First-principles data

We ran PET-MAD-S 1.6 (machine-learned potential) on alumotantite (AlTaO<sub>4</sub>) ((001) plane strained biaxially by -0.5%) and found that its V/N is 10.0 Å^3/atom. Experimentally, unstrained AlTaO4 (Pbcn) has a volume of 10.06 Å³/atom (diffraction).

We ran DFT (LDA) on KN3 (P4/mmm) and found that its V/N is 15.6 Å^3/atom. Experimentally, KN3 (I4/mcm) has a volume of 16.62 Å³/atom (diffraction).

We ran EAM (force field) on rhombohedral NiFe (R-3m, no. 166) and found that its V/N is 11.3 Å^3/atom. Experiment gives NiFe (P4/mmm) a volume of 11.49 Å³/atom (diffraction).

When monoclinic AlW<sub>2</sub>Mo<sub>3</sub> (Pm, no. 6) ((100) plane strained biaxially by -1%) is calculated with EAM (force field), the V/N is 16.0 Å^3/atom.

When MoSi2-type Au<sub>2</sub>Al is calculated with rev-vdW-DF2, the V/N is 16.6 Å^3/atom.

When trigonal Rb<sub>2</sub>SnF<sub>6</sub> (P-3m1, no. 164) is calculated with rSCAN, the V/N is 16.6 Å^3/atom.

We ran SevenNet-0 (machine-learned potential) on CrVBi2 (P-3m1) (remark: doubtful: it relaxed to a cell whose proportions differ from the given one's by over 8%) and found that its V/N is 23.1 Å^3/atom.

We ran DFT-PBEsol on tetragonal Hg<sub>3</sub>Te<sub>2</sub>S (I4/mmm, no. 139) (pressure: 3 GPa) and found that its V/N is 24.0 Å^3/atom.